{"formula": "Gd5Zn2As3O5", "sg": "P3m1", "case": "(0001) surface", "xc": "r²SCAN", "remark": "may be polar", "surface energy [J/m2]": 0.6}
{"formula": "Be3 Hg1 I8", "sg": "Cc", "xc": "r²SCAN", "bulk modulus [GPa]": 1}
{"formula": "cotunnite-type ZrO2", "sg": "Pnma", "case": "(101) surface", "observed": "ZrO2 (amorphous): mean surface energy 0.7 J/m² (surface enthalpy, derived from experimental data)", "xc": "r²SCAN", "surface energy [J/m2]": 1.4}
{"formula": "Co1 Re1 Tb1", "sg": "Imma", "xc": "r²SCAN", "density [g/cm³]": 12.95, "energy above competing phases [meV/atom]": 70, "states at Fermi level [per eV per atom]": 0.84}
{"formula": "perovskite KFeF3", "xc": "r²SCAN", "magnetic moment [μB/atom]": 0.0}
{"formula": "Be1 Mg1 Se2", "sg": "I-42d", "xc": "r²SCAN", "magnetic moment [μB/atom]": 0.0}
{"formula": "VO2", "sg": "C2/m", "observed": "VO2 (monoclinic M1, P21/c): bulk modulus 194 GPa (single crystal, 300 K, single-crystal XRD equation of state)", "xc": "r²SCAN", "bulk modulus [GPa]": 187}
{"formula": "C40 Si39 Ti1", "sg": "Pm", "xc": "HSE", "calculated band gap [eV]": 3.0}
{"formula": "Pt1 Ra1", "sg": "P6_3/mmc", "xc": "r²SCAN", "volume [Å³/atom]": 32}
{"formula": "Cd1 Cs2 Cu1 Ga1 S4", "sg": "Ima2", "xc": "r²SCAN", "density [g/cm³]": 4.48, "energy above competing phases [meV/atom]": 33, "cohesive energy [eV/atom]": 3.35}
{"formula": "Na2CuAsS4", "sg": "I-4", "xc": "r²SCAN", "electronic permittivity by r2SCAN": 5.95}
{"formula": "Pt2HfO6", "sg": "C2/m", "xc": "HSE", "magnetic moment [μB/atom]": 0.0}